DFT results

According to PBEsol, a (11-20) slab of Co2Ni7 (about 8 Å thick ({211} on the underlying cubic axes), with Fe for the outermost Ni) has a work function Φ of 4.43 eV.

According to r2SCAN, a neutral Pd vacancy (site 4 of 5) in Mg3Pd12Al [P4/mmm] (32-atom cell, from the pure elements) has a formation enthalpy of 1.22 eV.

At the PET-OMat-S (machine-learned potential) level, ZrMn6AlInSn4 [P-6m2, No. 187] shows an atomic volume of 17.0 Å^3/atom.

According to r2SCAN, a germanium-for-aluminum substitution in L10 manganese aluminum (1 in 16) has a DOS within ~0.4 eV of EF of 0.502 states/eV per atom, a spin polarization ratio near the Fermi energy of -37.57 % and a maximum site-projected spin moment of 2.897 μ_B.

According to PBEsol, a VNiSi(100) slab [Pnma, No. 62] (11.8 Å film) (remark: doubtful: the cells may be in different spin or electronic states, so their differences needn't come from the stated change) has a DOS within ~0.2 eV of EF of 1.013 states/eV per atom.

According to HSE12s, a MgTi2Pt2(100) slab [P4/mbm, No. 127] (3.8 Å film) has a DOS within ~0.2 eV of EF of 0.833 states/eV per atom.

At the r2SCAN level, a hafnium-for-tantalum substitution (site 3 of 4) in Ta4NbN5 [Cm, No. 8] (1 in 12) shows a unit-cell parameter a of 12.62 Å, a cell length b of 2.948 Å, a unit cell dimension c of 5.866 Å, an average bond length at the dopant site (6 nearest neighbors) of 2.259 Å and an atomic volume change ΔΩ/Ω0 of 0.654 %.

According to r2SCAN, an In2Al3P3As2(100) slab [Imm2, No. 44] (8.1 Å film) has a valence band maximum below the vacuum level of 5.58 eV.

According to HSE06, MnIr2Ni6 [P-1, No. 2] (remark: not the ground state) has a calculated band-gap energy of 0.00 eV.

In experiments on MnPt3 (Pm-3m), the ordered moment is 3.64 μB (Cu3Au type, for Mn, ordered state). At the PBEsol level, L12 MnPt3 [Pm-3m] shows a DOS within ~0.4 eV of EF of 0.861 states/eV per atom, a spin polarization ratio near the Fermi energy of 38.52 % and a maximum site-projected spin moment of 3.778 μ_B.

At the rev-vdW-DF2 level, a neutral aluminum-on-iridium antisite (11-fold site) in Ir3Al4 [R-3m, No. 166] (28-atom cell, Al-rich) (remark: doubtful: it includes the strain energy of another functional's geometry) shows a formation enthalpy of -0.86 eV.

At the r2SCAN level, a neutral hafnium-on-copper antisite (11-fold site) in SrHfCu4Al2 [P-6m2, No. 187] (32-atom cell) shows a mean radial shift ⟨Δr⟩ of the defect's first neighbours (negative if inward) of 0.136 Å and a maximum atomic displacement in the host lattice of 0.484 Å.

At the SCAN+rVV10 level, a (100) slab of Tc2P3 (about 10 Å thick) shows a calculated band-gap energy of 0.00 eV.

According to r2SCAN, Mg substituting for Sn in EuCdSn [P63mc] (1 in 12) (remark: doubtful) has a DOS within ~0.4 eV of EF of 2.110 states/eV per atom.

Measurements on undoped Al2SiO5 (Pnma) find a band gap of 9.1 eV (single crystal, XPS valence edge plus core-level electron energy loss onset). At the HSE06 level, As substituting for Al (6-fold site) in sillimanite (Al2SiO5) [Pnma] (1 in 8) shows a calculated largest energy gap near the Fermi level of 4.640 eV and a calculated energy separation between the highest filled and lowest empty states of 4.640 eV.

At the MACE-MPA-0 (machine-learned potential) level, a neutral barium-on-strontium antisite in Ba2SrCa [F-43m, No. 216] (32-atom cell, from the pure elements) shows a formation enthalpy of 0.01 eV.

At the BEEF-vdW level, a copper-for-nickel substitution (site 3 of 3) in CoPt2Ni [Cm, No. 8] (1 in 12) shows a DOS within ~0.4 eV of EF of 1.236 states/eV per atom, a spin polarization ratio near the Fermi energy of -53.38 %, a total magnetization of the cell of 39.37 μ_B and a maximum site-projected spin moment of 1.947 μ_B.

In the lab, Nb3In (Pm-3n) shows a band gap of 0 eV (a metal, no gap). According to HISS, Nb3In [P4/mmm, No. 123] has a calculated band-gap energy of 0.00 eV.

At the PBEsol level, the (0001) surface of Mn3C2 [R-3c] (8.8 Å film) shows a work function Φ of 5.34 eV.

At the PBEsol level, a WTiSiGe3(100) slab [C2, No. 5] (10.5 Å film) shows a calculated band-gap energy of 0.00 eV.

According to r2SCAN+rVV10, a neutral titanium vacancy in TiMo3 [Cmmm, No. 65] (36-atom cell) has a DOS within ~0.4 eV of EF of 0.783 states/eV per atom.

According to HSE06, a Zr3Ru2NiGa3(10-10) slab [P-62m, No. 189] (18.4 Å film) has a calculated band-gap energy of 0.00 eV.

At the PBEsol level, a V4AuAlC2(11-20) slab [P-6m2, No. 187] (4.3 Å film) shows a DOS within ~0.2 eV of EF of 0.633 states/eV per atom.

According to r2SCAN, a neutral gallium vacancy (site 2 of 2) in CrGa2AlO6 [R3, No. 146] (40-atom cell) has a mean radial shift ⟨Δr⟩ of the defect's first neighbours (negative if inward) of 0.158 Å and a maximum atomic displacement in the host lattice of 0.216 Å.